MAX-phase Ti2GeC | PBEsol, fully quasi-harmonic | mean linear thermal expansion coefficient at 300 K (full QHA, PBEsol): 8.0 ppm/K; vs measured: linear thermal expansion coefficient 10.3 10⁻⁶/K (211 MAX phase, along a, high-temperature diffraction)
ScFeC2 (P4/nmm) | DFT-PBEsol (remark: the magnetic order is undecided) | magnetic moment: 0.00 μ_B/atom
CaMgZn4As4 (P-3m1) | DFT-r2SCAN | magnetic moment: 0.00 μ_B/atom
Th3Pa2Sb4 (P63/mcm) | r2SCAN+rVV10 | heat of formation: -0.83 eV atom⁻¹
Hg2GeSe4 (I-4) | r2SCAN+rVV10 | phonon mean free path at which the normalized cumulative κ_L reaches 0.5 (BTE with r2SCAN, T = 300 K): 64.5 nm | isotopically pure average lattice thermal conductivity at 300 K (r2SCAN, BTE): 1.11 W/(m K) | four-phonon (4ph) share of scattering among the phonons responsible for heat transport at 300 K from the Peierls–Boltzmann equation in r2SCAN: 18 % | max. principal κ_L (300 K, BTE, r2SCAN): 1.19 W/(m K)
LiPdPt2B (P-62m) | r2SCAN+rVV10 | volumetric mass density: 12.59 g/cm^3 | energy relative to competing phases: -8 meV per atom | atomization energy per atom: 5.40 eV atom⁻¹ | density of states at the Fermi level: 0.30 per eV per atom
NbHgS2 (P-6m2), wavelength: 633, thickness: 10 | r2SCAN, from the optical spectrum | Drude plasma energy ħω_p: 3.59 eV
Ti2H5 (R-3m) | isotropic Eliashberg theory in PBEsol | isotropic Migdal–Eliashberg critical temperature: 0.4 K
CdRbAs (P6_3/mmc) | r2SCAN+rVV10 | magnetic moment: 0.00 μ_B/atom
ReO2F (Cmmm) | r2SCAN+rVV10, from the optical spectrum | Drude plasma energy ħω_p: 3.47 eV
iridium trisilicide (IrSi3) (P6_3/mmc) | DFT-r2SCAN | atomic volume: 15.0 Å3/atom; vs measured: IrSi3 (P63mc): volume 13.57 Å³/atom (diffraction)
WTiS5 (Pmn2_1), temperature: 300 | Boltzmann equation in r2SCAN+rVV10 | direction-averaged lattice contribution to the thermal conductivity at 300 K from Boltzmann transport theory at the r2SCAN level: 10.14 W/(m K) | lattice thermal conductivity along the least conductive direction at 300 K (BTE, r2SCAN): 0.35 W/(m K) | κ_lat anisotropy (most conductive over least conductive direction) at T = 300 K in r2SCAN with a dispersion correction: 44.3 | mean relative phonon linewidth at 300 K (dispersion-corrected r2SCAN): 4.1 % | coherence fraction κ_C/(κ_P + κ_C) at 300 K from r2SCAN BTE calculations: 2 %
ScCuSn (P63mc) | DFT-PBE | atomic volume: 19.4 Å3/atom
LiZnI6Br (P1) | DFT-r2SCAN | ε(0): 9.2
Ba2ZrNb4O9 (P4/mmm) | isotropic Eliashberg theory in r2SCAN | isotropic Migdal–Eliashberg critical temperature: 0.0 K
NaGaOSe (P63/m) | G0W0 with the Wannier-Mott model (from r2SCAN) (remark: with the binding by the Wannier-Mott model) | computed optical band gap (G0W0-BSE): 4.38 eV